At the r²SCAN level, Lu2SiO5 (P21/c) shows a volume per atom of 12 Å^3/atom. Measurements on it find a volume of 12.04 Å³/atom (diffraction).
According to r2SCAN+rVV10, TiTaBi (P4/nmm) has a volume per atom of 22 Å^3/atom.
According to r2SCAN+rVV10, AgIn3As2Te2 (P-4m2) has a volume per atom of 31 Å^3/atom.
At the r2SCAN+rVV10 level, a randomly substituted solid solution of (Bi0.875V0.125)2Te3 (R-3m) shows a volume per atom of 34 Å^3/atom.
At the r2SCAN+rVV10 level, NiTeF2 (P2/c) shows a volume per atom of 18 Å^3/atom.
According to r2SCAN+U, a randomly substituted solid solution of V2.25Ti0.75O5 (P-1) (remark: The cell didn't keep the structure that is given, since the atoms of one kind of site moved 0.08 Å together, so its values are those of a distorted form) has a volume per atom of 10 Å^3/atom.
At the r²SCAN level, a random alloy of Ga0.364Al0.636As (F-43m) shows a volume per atom of 23 Å^3/atom.
According to r²SCAN, W2C (Pnnm) has a volume per atom of 12 Å^3/atom.